At the GGA-PBEsol level, ilmenite-type LiTaO₃ in R3̄, rhombohedral (remark: without LO-TO splitting) shows a maximum zone-center phonon frequency (no LO-TO splitting) of 777 1/cm.

At the GGA-PBEsol level, ordered CdTe₀.₂₅S₀.₇₅ in P4̄3m, cubic shows a ΔH_f of -0.55 eV per atom.

At the HSE06 level, CuSbS in Pmn2₁, orthorhombic shows a cell volume per atom of 19.8 A^3/atom.

According to HSE06, ordered GaP₀.₈₇₅As₀.₁₂₅ in R3m, rhombohedral (on the lattice of Al8P7As) has a calculated minimum direct band gap of 2.136 eV.

At the PET-OMat-S (machine-learned potential) level, LiAlTe₂ in I4̄2d, tetragonal shows a lattice thermal conductivity at 300 K, averaged over x, y and z of 5.642 W m-1 K-1, a basal-plane (⊥ c) lattice thermal conductivity at T = 300 K of 5.135 W m-1 K-1, a lattice contribution to the c-axis thermal conductivity at 300 K of 6.655 W m-1 K-1 and a directionally averaged lattice thermal conductivity at 300 K without isotope scattering of 5.820 W m-1 K-1.

At the LAK level, cubic GaSb (+0.8% biaxial strain in the (111) plane) shows a cell volume per atom of 31.0 A^3/atom.

At the PET-OMAD-S (machine-learned potential) level, SrMgCu₂Zn₂ in P3̄m1, trigonal shows an elastic modulus C44 of 21.48 GPa, an isotropic Poisson ratio (VRH) of 0.281, a longitudinal acoustic velocity (polycrystalline average) of 4.092 km s⁻¹, a v_t (polycrystal) of 2.259 km s⁻¹ and a θ_D from the mean sound velocity of 281.3 K.

At the GGA-PBEsol level, ThCr2Si2-type BaNi₂As₂ shows a calculated electronic band gap of 0.00 eV. As measured, BaNi2As2 (I4/mmm) has a band gap of 0 eV (metallic, no gap).

At the r²SCAN level, Ti₃AgGa₂ in P4/mmm, tetragonal shows a cell volume per atom of 15.9 A^3/atom.

According to r²SCAN, B1 ZnO (-0.75% uniaxial strain along [001]) has a cell volume per atom of 9.8 A^3/atom. Experiment gives unstrained ZnO (P63mc) a volume of 11.90 Å³/atom (293 K, diffraction).

According to r²SCAN+D3(BJ), ordered Mg₀.₅Zn₀.₅S in I4̄2d, tetragonal (at 1 GPa) has a relative permittivity ε_r (electronic contribution, averaged over directions) of 4.512, a n_∞ (orientational average) of 2.124 and a Δn (n_e − n_o) of 0.015.

According to HSE06, Y₂Mn₂FeCoGe₄ in C222, orthorhombic has a cell volume per atom of 17.8 A^3/atom.

At the LDA level, alpha-VIr in Cmmm (remark: doubtful: the average over energy may be far from the value at the Fermi level itself, and can even change the other way) shows an average DOS within approximately ±0.2 eV of the Fermi level of 0.661 states/eV per atom.

At the r²SCAN+rVV10 level, ordered GaGeTe₀.₇₅S₀.₂₅ in Pm, monoclinic shows a Hill shear modulus of 21.68 GPa, an isotropic Young's modulus in the Voigt–Reuss–Hill (VRH) scheme of 53.32 GPa, a highest Γ-point phonon frequency of the simulation cell of 303.5 1/cm, an energy relative to the composition-weighted average of GaGeTe and GaGeS in their R3̄m forms of 9.016 meV per atom and an isotropic Poisson ratio (VRH) of 0.229.

According to GGA-PBEsol, Hg2Zn3S2Te3 in Imm2 (+2% uniaxial strain along [100], other dimensions held) (remark: without LO-TO splitting) has a maximum zone-center phonon frequency (no LO-TO splitting) of 259 1/cm.

According to PET-OMAD-S+D3(BJ) (machine-learned potential), NaSrAlH6 in F-43m has a cell volume per atom of 10.3 A^3/atom.